- CuAlSb4O12 (space group P2/m): DFT-PBEsol largest local magnetic moment (spin contribution) 0.136 μ_B
- ordered Sc0.25Ga0.25Al0.5N (space group No. 156), -0.75% isotropic strain within the (0001) plane: GW (G₀W₀@PBEsol) calculated bandgap energy 4.4 eV
- ordered In0.8Al0.2As (space group No. 160): DFT-r2SCAN calculated bandgap energy 0.4 eV
- CuPt-ordered Ga0.5Al0.5As (space group No. 160), +1.5% [0001] uniaxial strain, lateral dimensions fixed: PBEsol0 (remark: doubtful: the k-mesh, or the interpolation on it, may be too coarse) calculated minimum direct energy gap 2.197 eV
- Fe2Co3Ni3 (space group P-4m2): MEAM (force field) lowest zone-centre optic mode frequency (negative when imaginary) 148.3 cm⁻¹
- Mg (space group Fm-3m): DFT-PBE volume per atom 23 Å³ per atom; vs experiment: Mg (P63/mmc): volume 23.24 Å³/atom (diffraction)
- In3GaSbBi3 (space group No. 25): DFT-PBEsol a 4.817 Å, lattice parameter b 4.824 Å, c-axis length 9.583 Å, density 8.672 g/cm^3, mean nearest-neighbor separation 3.054 Å, shortest Bi–neighbor distance in the first coordination shell 3.052 Å
- HfMgO3 (space group No. 8): SevenNet-l3i5 (machine-learned potential) lowest zone-centre optic mode frequency (negative when imaginary) 64.82 cm⁻¹
- ordered Rb0.5Li0.5TaO3 (space group No. 155): PBE0@PBE calculated minimum direct energy gap 4.818 eV
- ordered InTe0.5Se0.5, nanosheet: DFT-r2SCAN (remark: doubtful) VBM depth below vacuum 6.0 eV
- Ag3I2Br (space group No. 187): DFT-HSE06 calculated minimum direct energy gap 1.569 eV
- GeSi2 (space group No. 164), +2% isotropic strain within the (0001) plane: DFT-PBEsol mh* (harmonic average over directions) 0.230 m_0, energy difference ΔE with respect to the unstrained lattice 10.03 meV per atom, mean in-plane normal stress in the tension-positive convention 3.789 GPa
- Ga3SbS4 (space group I4/mmm), -1.5% biaxial strain in the (001) plane: DFT-r2SCAN strain perpendicular to the (001) plane 1.210 %
- rock-salt RbBr (space group No. 225), +3% isotropic strain within the (110) plane: DFT-PBE mh* (harmonic average over directions) 1.632 m_0, energy difference ΔE with respect to the unstrained lattice 4.685 meV per atom, mean in-plane normal stress in the tension-positive convention 0.579 GPa
- InGaSbAs (space group P3m1): PET-MAD-S 1.6 (machine-learned potential) volume per atom 29 Å³ per atom
- Al2GaP3 (space group No. 119): DFT-PBEsol volume per atom 21 Å³ per atom